Ag16Sn7TaTe8S16 (space group No. 1) by r2SCAN+rVV10 → computed VBM–CBM gap 0.33 eV
TiReB (space group No. 63), (151) face by DFT (r2SCAN) → work function Φ 3.88 eV
heptachromium tricarbide (Cr7C3) (space group No. 62), (001) face, NM calculation by DFT (PBEsol) → surface formation energy 3.29 J/m2
NbMo2Si6 (space group I4/mmm) by DFT (r2SCAN) → magnetization M 0.00 Bohr magnetons per atom
RhCd2 (space group No. 123) by r2SCAN+rVV10 → atomic volume 20.4 Å^3/atom
ScRh3B (space group No. 221), (310) face by r2SCAN+rVV10 → work function Φ 4.51 eV
YCuSn (space group No. 186), (10-12) face by DFT (r2SCAN) → r2SCAN molecular adsorption energy of CH4 -0.25 eV
CdGaPS (space group No. 160) by hybrid DFT (HSE06) → computed VBM–CBM gap 2.14 eV
Ni16SnSi15O48 (space group No. 1) by r2SCAN+U → maximum on-site magnetic moment 1.73 Bohr magnetons, saturation magnetization 0.00 T, energetic preference for ferromagnetism over the lowest-lying alternative ordering -1 meV per magnetic atom
LiNb2O5 (space group No. 63) by DFT (r2SCAN) → bulk modulus B 133 GPa
Pd3Te4 (space group P-3m1) by DFT (r2SCAN) → magnetization M 0.00 Bohr magnetons per atom
chalcopyrite silver gallium diselenide by hybrid DFT (HSE06) → computed VBM–CBM gap 1.39 eV [measured: band gap 1.79 eV]
RuTa3S6 (space group No. 182), NM calculation by r2SCAN+rVV10 → ΔE_f -1.17 eV/atom
YAg16Ga8Al7Te32 (space group No. 82) by r2SCAN+rVV10 → ΔE_f -0.37 eV/atom
GeSi29N40 (space group No. 6) by DFT (r2SCAN) → shear modulus 129 GPa, Young's modulus (Y) 332 GPa
TaMnIr2 (space group No. 123) by DFT (r2SCAN) → ΔE_f -0.60 eV/atom
W2C (space group Pbcn), dilute Cd solute by DFT (r2SCAN) → solution energy of Cd 2.78 eV, Cd solution enthalpy at saturation 2.78 eV, ΔV_rel(Cd) 4.4 Å^3
Bi2Sn4Se7 (space group No. 12) by hybrid DFT (HSE06) → computed VBM–CBM gap 0.00 eV
ScFeB4 (space group Pbam), interstitial Cl by DFT (r2SCAN) → E_b of one added Cl atom -7.47 eV, relaxation volume Ω_rel of an interstitial chlorine atom 22.2 Å^3, difference in total cell magnetic moment (with minus without one interstitial Cl atom) 2.15 Bohr magnetons
Nb3Co3C (space group No. 227) by DFT (r2SCAN) → ΔE_f -0.25 eV/atom
Ca2BeSi2O7 (space group No. 113) by DFT (r2SCAN) → ΔE_f -3.24 eV/atom
Hg3TeSe2 (space group No. 9) by r2SCAN+rVV10 → crystal elongation from the Wulff construction 1.04, flatness of the Wulff construction 1.01, fraction of the Wulff shape covered by the predominant {hkl} family 29 %, weighted surface energy γ̄ (Wulff shape) 0.29 J/m2, E_form (5 nm NP) -0.129 eV/atom, particle sphericity from the Wulff construction 0.913
NdCuS2 (space group P21/c) by r2SCAN+rVV10 → crystallographic density D_x 5.75 g cm⁻³, energy above the lowest-energy combination of other phases -37 meV per atom
Nb14S5 (space group No. 62), (201) face by DFT (PBEsol) → surface formation energy 1.95 J/m2
MgZnS2 (space group No. 122) by the study of doping limits (r2SCAN, against HSE06's band edges) → VBM-referenced Fermi energy at the hole-doping limit 0.15 eV, n-type doping limit below the CBM 0.163 eV
La3BiTe2 (space group Cmmm) by r2SCAN+rVV10 → magnetization M 0.00 Bohr magnetons per atom
Ca3MgTe4 (space group No. 65) by r2SCAN+rVV10 → ΔE_f -1.67 eV/atom
HfNb3 (space group No. 71), (112) face by DFT (r2SCAN) → work function Φ 4.45 eV
Ca2MnTaO6 (space group No. 11) by DFT (r2SCAN) → atomic volume 11.8 Å^3/atom
Zn16Ti7GeO32 (space group No. 12), (021) face by DFT (r2SCAN) → surface formation energy 1.11 J/m2
La2ReO5 (space group I4/m) by DFT (PBEsol) → bulk modulus B 145 GPa
alpha-molybdenum monoboride, (001) face by the study of adsorption in HSE06+D4 (starting from r2SCAN's structures) → H adsorption energy (HSE06+D4) -0.411 eV